First-principles data

polar orthorhombic ZrO$_{2}$ was studied in GLLB-SC, where its theoretical smallest valence-to-conduction band gap at the same k-point equals 7.141 eV. Measurements on ZrO2 (monoclinic, P21/c) find a smallest direct gap of 5.3 eV (electron energy loss spectroscopy).

GeO2 in Pa-3 was studied in DFT (PBEsol), where its theoretical smallest valence-to-conduction band gap at the same k-point equals 1.147 eV. Experiment gives GeO2 (rutile, P42/mnm) a band gap of 4.68 eV (10 K, optical absorption).

A two-dimensional (2D) nanosheet of InYTe$_{2}$Cl$_{2}$ (+2.4% biaxial strain in its plane) was studied in DFT (PBEsol), where its theoretical smallest valence-to-conduction band gap at the same k-point equals 1.825 eV.

ordered Mg$_{0.5}$Cd$_{0.5}$SnO$_{3}$ in R3 (+3.6% shear strain between [11-20] and [0001]) was studied in HSE06@PBE, where its theoretical smallest valence-to-conduction band gap at the same k-point equals 3.188 eV.

Within DFT (PBE), baddeleyite-type HfO$_{2}$ (+2.4% biaxial strain in the (001) plane) is found to have a theoretical smallest valence-to-conduction band gap at the same k-point of 4.158 eV. In the lab, unstrained HfO2 (monoclinic, P21/c) shows a smallest direct gap of 5.61 eV (powder, 300 K, diffuse reflectance).

tetragonal TiPbO$_{3}$ in P4mm (+1.6% uniaxial strain along [001], other dimensions held) was studied in PBE0, where its theoretical smallest valence-to-conduction band gap at the same k-point equals 4.603 eV.

Within HSE06@PBE, In2AlN3 in P3m1 (+1% biaxial strain in the (10-10) plane) is found to have a theoretical smallest valence-to-conduction band gap at the same k-point of 1.026 eV.

Within WC, GeSiO4 in Cmmm (-1.5% biaxial strain in the (001) plane) is found to have a theoretical smallest valence-to-conduction band gap at the same k-point of 3.095 eV.

HfSiC$_{2}$ in R3m was studied in GW (G₀W₀@PBE), where its theoretical smallest valence-to-conduction band gap at the same k-point equals 1.682 eV.

Within DFT (PBEsol), B1 CaS (at 1.5 GPa) is found to have a theoretical smallest valence-to-conduction band gap at the same k-point of 3.024 eV. In the lab, CaS (NaCl type, Fm-3m) at ambient pressure shows a smallest direct gap of 5.34 eV (single crystal, 2 K, direct gap at X point).

cubic Na3SbSe4 in I-43m (+2.4% biaxial strain in the (001) plane, other dimensions held) was studied in hybrid DFT (HSE06), where its theoretical smallest valence-to-conduction band gap at the same k-point equals 1.945 eV.

SnHf$_{3}$O$_{8}$ in Pmm2 was studied in HSE06@PBE, where its theoretical smallest valence-to-conduction band gap at the same k-point equals 4.273 eV.